Simulation summary

At the DFT-PBE level, Cu3TaSe3S (space group R3m) shows a density of 5.775 g/cm³, a mean distance to the nearest neighbour of 2.381 Å, a lattice constant a of 7.974 Å, a lattice constant c of 10.03 Å, a mean distance from S to its 4 nearest neighbours of 2.339 Å and a mean distance from Se to its 4 nearest neighbours of 2.481 Å.
Measurements on MgO (periclase, Fm-3m) find a density of 3.6 g/cm³ (specific gravity). At the DFT-PBE level, B3 magnesia shows a density of 2.728 g/cm³, a mean distance to the nearest neighbour of 1.997 Å and a mean distance from Mg to its 4 nearest neighbours of 1.997 Å.
At the DFT-r2SCAN level, CsCdI2Br (space group P4/mmm) shows a density of 4.827 g/cm³, a mean distance to the nearest neighbour of 3.127 Å, a mean distance from Br to its 2 nearest neighbours of 2.782 Å and a mean distance from I to its 2 nearest neighbours of 2.991 Å.
At the DFT-PBEsol level, Sr2PbBaHF7 (space group Pm) shows a density of 5.276 g/cm³, a mean distance to the nearest neighbour of 2.431 Å, a lattice constant a of 7.136 Å, a lattice constant b of 4.186 Å, a lattice constant c of 7.302 Å and a β of the conventional cell of 109.4 °.
According to DFT-PBEsol, ordered Al0.75Ga0.25Te (space group I-42m) has a density of 5.288 g/cm³, a mean distance to the nearest neighbour of 2.802 Å, a lattice constant a of 7.967 Å, a lattice constant c of 6.542 Å and a mean distance from Al to its 4 nearest neighbours of 3.083 Å.
According to DFT-PBE, ordered AlP0.75Sb0.25 (space group Amm2) has a density of 2.914 g/cm³, a mean distance to the nearest neighbour of 2.423 Å, a lattice constant a of 4.017 Å, a lattice constant b of 8.049 Å, a lattice constant c of 11.37 Å and a mean distance from P to its 4 nearest neighbours of 2.423 Å.
According to DFT-r2SCAN, GaInO3 (space group R32) has a density of 6.884 g/cm³, a mean distance to the nearest neighbour of 2.031 Å, a lattice constant a of 5.280 Å, a lattice constant c of 13.94 Å and a mean distance from In to its 6 nearest neighbours of 2.184 Å.
At the DFT-PBEsol level, Ba2PbAs2O8 (space group P1) shows a density of 6.253 g/cm³, a mean distance to the nearest neighbour of 1.908 Å, a lattice constant a of 5.624 Å, a lattice constant b of 5.779 Å, a lattice constant c of 7.665 Å and a mean distance from Pb to its 5 nearest neighbours of 2.524 Å.
At the DFT-PBEsol level, Nb2Ti2CN3 (space group I4/mmm) shows a density of 6.904 g/cm³, a mean distance to the nearest neighbour of 2.143 Å, a lattice constant a of 4.319 Å, a lattice constant c of 8.654 Å, a mean distance from N to its 6 nearest neighbours of 2.166 Å and a mean distance from C to its 6 nearest neighbours of 2.144 Å.
According to PBE+D3(BJ), ordered Sb2Se1.5S1.5 (space group C2/m) has a density of 5.437 g/cm³, a mean distance to the nearest neighbour of 2.728 Å, a lattice constant a of 18.70 Å, a lattice constant b of 3.950 Å, a lattice constant c of 6.826 Å and a β of the conventional cell of 96.62 °.
Measurements on CeIr3 (R-3m) find a = 5.294, c = 26.213 Å (rhombohedral PuNi3-type, hexagonal setting, powder X-ray diffraction). According to DFT-r2SCAN, CeIr3 (space group R-3m) has a density of 16.68 g/cm³, a mean distance to the nearest neighbour of 2.749 Å, a lattice constant a of 5.296 Å, a lattice constant c of 26.45 Å and a mean distance from Ce to its 16 nearest neighbours of 3.245 Å.
According to DFT-PBE, MoW2Fe3Ge2 (space group Pmmm) has a density of 11.53 g/cm³, a mean distance to the nearest neighbour of 2.648 Å, a lattice constant a of 3.759 Å, a lattice constant b of 3.920 Å, a lattice constant c of 7.588 Å and a mean distance from Mo to its 12 nearest neighbours of 2.734 Å.
According to DFT-PBEsol, Cs4Hg2Te3S (space group Pm) has a density of 5.084 g/cm³, a mean distance to the nearest neighbour of 2.994 Å, a lattice constant a of 8.508 Å, a lattice constant b of 4.906 Å, a lattice constant c of 10.55 Å and a β of the conventional cell of 90.63 °.
At the DFT-PBEsol level, ordered LaIn0.5Ga5.5 (space group Cm) shows a density of 6.837 g/cm³, a mean distance to the nearest neighbour of 2.606 Å, a lattice constant a of 8.528 Å, a lattice constant b of 8.534 Å, a lattice constant c of 7.740 Å and a β of the conventional cell of 90.60 °.
According to DFT (LDA), YSc2In3AlGaN8 (space group Cm) has a density of 6.731 g/cm³, a mean distance to the nearest neighbour of 2.198 Å, a lattice constant a of 20.70 Å, a lattice constant b of 3.185 Å, a lattice constant c of 5.502 Å and a β of the conventional cell of 95.28 °.
Experiment gives HZn2AsO5 (P-1) a density of 4.55 g/cm³ (paradamite, measured specific gravity) and a = 5.638, b = 5.827, c = 6.692 Å (structure refinement, on the paper's own axes). According to DFT-PBEsol, paradamite (HZn2AsO5) has a density of 4.591 g/cm³, a mean distance to the nearest neighbour of 1.603 Å, a lattice constant a of 5.580 Å, a lattice constant b of 5.799 Å, a lattice constant c of 6.782 Å and a mean distance from As to its 4 nearest neighbours of 1.705 Å.
According to DFT-PBE, Mo2WFe3Ge2 (space group Pmm2) has a density of 10.27 g/cm³, a mean distance to the nearest neighbour of 2.617 Å, a lattice constant a of 3.386 Å, a lattice constant b of 4.064 Å, a lattice constant c of 8.090 Å and a mean distance from Mo to its 12 nearest neighbours of 2.726 Å.
According to DFT-r2SCAN, ZrTiV2Si8 (space group C222) has a density of 4.633 g/cm³, a mean distance to the nearest neighbour of 2.511 Å, a lattice constant a of 8.232 Å, a lattice constant b of 8.525 Å, a lattice constant c of 4.757 Å and a mean distance from Ti to its 10 nearest neighbours of 2.630 Å.
At the DFT-PBEsol level, Ga2Al2SbP3 (space group P3m1) shows a density of 3.803 g/cm³, a mean distance to the nearest neighbour of 2.400 Å, a lattice constant a of 3.958 Å, a lattice constant c of 13.13 Å, a mean distance from P to its 4 nearest neighbours of 2.396 Å and a mean distance from Sb to its 4 nearest neighbours of 2.577 Å.
When Si3N4 (Fd-3m) is measured, the density is 3.93 g/cm³ (γ, powder, X-ray density, X-ray diffraction) and a = 7.732 Å (cubic spinel (c-Si3N4), 0 K, synchrotron x-ray powder diffraction). At the DFT-PBE level, gamma-silicon nitride shows a density of 3.946 g/cm³, a mean distance to the nearest neighbour of 1.816 Å, a lattice constant a of 7.788 Å and a mean distance from Si to its 4 nearest neighbours of 1.856 Å.
At the DFT-r2SCAN level, BaGa3Au2 (space group P-3m1) shows a density of 9.143 g/cm³, a mean distance to the nearest neighbour of 2.781 Å, a lattice constant a of 4.450 Å, a lattice constant c of 7.839 Å, a mean distance from Ga to its 7 nearest neighbours of 2.859 Å and a mean distance from Au to its 7 nearest neighbours of 2.759 Å.
According to DFT-PBE, Ba6N2BiSb (space group P-6m2) has a density of 5.730 g/cm³, a lattice constant a of 7.673 Å, a mean distance from Sb to its 12 nearest neighbours of 3.963 Å and a mean distance from Bi to its 12 nearest neighbours of 3.965 Å.
According to DFT-PBEsol, CaMg3CdO5 (space group Imm2) has a density of 4.563 g/cm³, a mean distance to the nearest neighbour of 2.165 Å, a lattice constant a of 3.133 Å, a lattice constant b of 4.514 Å, a lattice constant c of 15.72 Å and a mean distance from Mg to its 6 nearest neighbours of 2.203 Å.
At the DFT-PBEsol level, Mo2WO9 (space group P-3m1) shows a density of 5.276 g/cm³, a mean distance to the nearest neighbour of 1.895 Å, a lattice constant a of 5.363 Å, a lattice constant c of 6.566 Å, a mean distance from W to its 6 nearest neighbours of 1.900 Å and a mean distance from Mo to its 6 nearest neighbours of 1.894 Å.